Q: What does GFN1-xTB (tight binding) give for CoPtNi6Si8 (Pm) (remark: doubtful: it relaxed to a cell whose proportions differ from the given one's by over 8%)?
A: The cell volume per atom is 13.9 Å³/atom.

Q: What does GGA-PBEsol give for In2Ga3P5 (R3m, #160)?
A: The cell volume per atom is 22.2 Å³/atom.

Task: estimate the PET-OMAD-S (machine-learned potential) result for GaAlAsN (Cm).
Answer: cell volume per atom 15.7 Å³/atom

Task: estimate the MACE-MPA-0+D3(BJ) (machine-learned potential) result for ZnCdO2 (P-4m2).
Answer: cell volume per atom 14.2 Å³/atom

Q: What does GGA-PBEsol give for NaLi2S3 (Amm2, #38)?
A: The cell volume per atom is 18.5 Å³/atom.

Q: What does PET-OMat-S (machine-learned potential) give for Fe4Co6AlGa (I4/mmm, #139)?
A: The cell volume per atom is 11.6 Å³/atom.

Task: estimate the r²SCAN result for Nb3Sb (Pm-3n).
Answer: cell volume per atom 18.4 Å³/atom
In experiments on it, the volume is 18.24 Å³/atom (diffraction).

Q: What does MACE-MPA-0 (machine-learned potential) give for AuCu3-type LaPb3?
A: The cell volume per atom is 30.5 Å³/atom.
Experimentally, it has a volume of 30.16 Å³/atom (diffraction).

Task: estimate the Tersoff (force field) result for R8 silicon.
Answer: cell volume per atom 18.2 Å³/atom
As measured, Si (Fd-3m) has a volume of 20.02 Å³/atom (298 K, diffraction).

Task: estimate the GGA-PBE result for MgCd4STe4 (Cm, #8).
Answer: cell volume per atom 33.6 Å³/atom

Q: What does rSCAN give for cubic diamond (carbon)?
A: The cell volume per atom is 5.6 Å³/atom.
As measured, it has a volume of 5.67 Å³/atom (diffraction).

Task: estimate the non-SCC DFTB (tight binding) result for α-quartz SiO2 (P3221).
Answer: cell volume per atom 12.3 Å³/atom
When it is measured, the volume is 12.54 Å³/atom (diffraction).

Q: What does GGA-PBE give for WMn2Sn (Fm-3m, #225)?
A: The cell volume per atom is 14.1 Å³/atom.
In the lab, it shows a volume of 15.75 Å³/atom (diffraction).

Q: What does GGA-PBE give for ScInAlN3 (P21/m, #11)?
A: The cell volume per atom is 11.0 Å³/atom.

Q: What does PET-OMat-S (machine-learned potential) give for Ga5P2As3 (R3m, #160)?
A: The cell volume per atom is 22.6 Å³/atom.

Q: What does PET-OMAD-S (machine-learned potential) give for AlGa5As6 (P31m, #157)?
A: The cell volume per atom is 22.8 Å³/atom.

Task: estimate the GFN1-xTB (tight binding) result for Ga2Al2AsP3 (Pm).
Answer: cell volume per atom 22.0 Å³/atom

Q: What does MACE-MPA-0 (machine-learned potential) give for WMo (Cmmm, #65)?
A: The cell volume per atom is 15.8 Å³/atom.

Task: estimate the GGA-PBEsol result for zirconium digermanide (P21/m, #11).
Answer: cell volume per atom 17.8 Å³/atom
Measurements on ZrGe2 (Cmcm) find a volume of 17.78 Å³/atom (diffraction).

Q: What does GGA-PBEsol give for Cd2Mg2S3Te (Pm)?
A: The cell volume per atom is 25.9 Å³/atom.

Q: What does MACE-MPA-0 (machine-learned potential) give for V2CN (P4/mmm, #123)?
A: The cell volume per atom is 8.8 Å³/atom.

Task: estimate the GGA-PBEsol result for SnGe4SeTe4 (R3m).
Answer: cell volume per atom 26.3 Å³/atom

Q: What does SevenNet-0 (machine-learned potential) give for HfZr3Al12 (Amm2, #38)?
A: The cell volume per atom is 17.4 Å³/atom.

Task: estimate the r²SCAN+D3(BJ) result for Pt6SeS5Te6 (P31m, #157).
Answer: cell volume per atom 21.2 Å³/atom

Task: estimate the GGA-PBE result for CdCaPCl (P-6m2, #187).
Answer: cell volume per atom 27.7 Å³/atom

Task: estimate the MACE-MPA-0 (machine-learned potential) result for SnSi3Ge4 (P-43m, #215).
Answer: cell volume per atom 23.2 Å³/atom

Task: estimate the GGA-PBEsol result for HfNiSi2 (Pmn21, #31).
Answer: cell volume per atom 13.8 Å³/atom

Task: estimate the EAM (force field) result for CoPd2Ni (Cmmm, #65).
Answer: cell volume per atom 13.2 Å³/atom

Task: estimate the SevenNet-l3i5 (machine-learned potential) result for MgHgZn4O6 (Cm).
Answer: cell volume per atom 13.3 Å³/atom

Q: What does rev-vdW-DF2 give for Mg2AlIn (P2/m)?
A: The cell volume per atom is 22.3 Å³/atom.

Q: What does LDA+U give for pyrochroite H2MnO2 (P-3m1, #164) (remark: not the ground state)?
A: The cell volume per atom is 8.1 Å³/atom.
In experiments on it, the volume is 8.20 Å³/atom (300 K, diffraction).

Q: What does SevenNet-0+D3(BJ) (machine-learned potential) give for Li2TaNbO6 (R3, #146)?
A: The cell volume per atom is 10.7 Å³/atom.